Calculated properties

Task: estimate the HSE06 result for K1 Rb1 S1 [#215].
Answer: computed band gap Eg 3.08 eV

Q: What does PBE give for Ba2 Bi1 Gd1 O6 [#148]?
A: The formation enthalpy is -2.39 eV atom⁻¹.

Task: estimate the r2SCAN result for Fe2 Si2 Zr1 [#139].
Answer: ρ 6.03 g cm⁻³, energy relative to the most stable decomposition products -22 meV/atom, E_coh per atom 5.43 eV atom⁻¹ and total DOS at the Fermi energy 0.26 per eV per atom

Task: estimate the r2SCAN result for Cu2BeZn [P4/mmm].
Answer: cell volume per atom 11.0 Å3/atom

Task: estimate the PBE result for cobalt dichloride [#166].
Answer: cell volume per atom 24.3 Å3/atom
Experiment gives it a volume of 21.09 Å³/atom (diffraction).

Task: estimate the PBE result for Ra(IO3)2 [C2/c].
Answer: cell volume per atom 20.9 Å3/atom

Q: What does r2SCAN give for B1 Be1 Zr1 [#187]?
A: The ρ is 5.23 g cm⁻³, the E_coh per atom is 5.86 eV atom⁻¹ and the total DOS at the Fermi energy is 0.35 per eV per atom.

Q: What does PBE give for Bi1 Gd1 In1 [#129]?
A: The formation enthalpy is -0.54 eV atom⁻¹.

Task: estimate the PBE result for Fe1 N1 Ni1 [#123].
Answer: ρ 7.39 g cm⁻³, energy relative to the most stable decomposition products 121 meV/atom, E_coh per atom 4.96 eV atom⁻¹ and total DOS at the Fermi energy 0.69 per eV per atom

Q: What does r2SCAN give for Au2 Hg1 Se2 [#64]?
A: The total magnetic moment per atom is 0.00 Bohr magnetons per atom.

Task: estimate the rev-vdW-DF2 result for RhAsSe3 [R-3].
Answer: formation enthalpy -0.15 eV atom⁻¹

Task: estimate the an optimally tuned hybrid (PBE-based) result for LT-dimagnesium nickel tetrahydride.
Answer: computed lowest direct band gap minus fundamental band gap from the optimally tuned hybrid 0.09 eV, tuned fraction of short-range exact exchange 12.6 % and Wannier function spread (tuning orbital) 2.66 Å²

Task: estimate the r2SCAN result for Al1 Co2 Ga1 [#225].
Answer: total magnetic moment per atom 0.00 Bohr magnetons per atom

Task: estimate the G0W0 with the Bethe-Salpeter equation (from r²SCAN) result for Ba3 Ca1 Cl2 P2 [#8].
Answer: computed optical gap E_opt from G_0W_0 plus the Bethe-Salpeter equation 2.05 eV, energy of the lowest-lying direct excitonic state at the G₀W₀+BSE level 2.11 eV and computed exciton binding energy included in the optical gap 0.32 eV

Q: What does r2SCAN give for Bi1 O4 Ra2 [#139]?
A: The total magnetic moment per atom is 0.00 Bohr magnetons per atom.

Task: estimate the r²SCAN+U result for F5 V2 [#14].
Answer: maximum atomic magnetic moment μ_max 2.09 μ_B, spontaneous magnetization 0.69 T and energy of the lowest non-ferromagnetic order relative to the ferromagnetic state 1.4 meV per magnetic atom

Q: What does HSE06 give for Fe2OsAs6 [Pnnm]?
A: The computed direct band gap is 1.59 eV.

Task: estimate the r2SCAN result for O6 Pb1 Te1 Ti1 [#149].
Answer: total magnetic moment per atom 0.00 Bohr magnetons per atom

Task: estimate the r2SCAN result for FeN [P63mc].
Answer: ρ 5.24 g cm⁻³, energy relative to the most stable decomposition products 27 meV/atom and E_coh per atom 4.85 eV atom⁻¹

Task: estimate the r2SCAN result for Ac1 Ba1 Cu2 O5 [#123].
Answer: ρ 7.56 g cm⁻³, energy relative to the most stable decomposition products 38 meV/atom, E_coh per atom 5.12 eV atom⁻¹ and total DOS at the Fermi energy 0.35 per eV per atom

Q: What does HSE06 give for Ca2Y2S5 [Amm2]?
A: The computed band gap Eg is 1.39 eV.

Q: What does r²SCAN with spin-orbit coupling give for Bi1 La1 Lu2 O6 [#26]?
A: The r²SCAN single-axis weight of the spin polarisation at the bottom of the conduction band is 99 % and the valley splitting Δv of the valence band edge at the r²SCAN level is 0.000 meV.

Task: estimate the r2SCAN result for cobalt(II) chromate [#109].
Answer: ρ 5.42 g cm⁻³, E_coh per atom 4.91 eV atom⁻¹ and total DOS at the Fermi energy 0.174 per eV per atom
As measured, CoCrO4 (phase not stated) has a density of 4 g/cm³ (298 K).

Q: What does PBE give for Au1 Ga1 Si2 Sr2 [#44]?
A: The formation enthalpy is -0.58 eV atom⁻¹.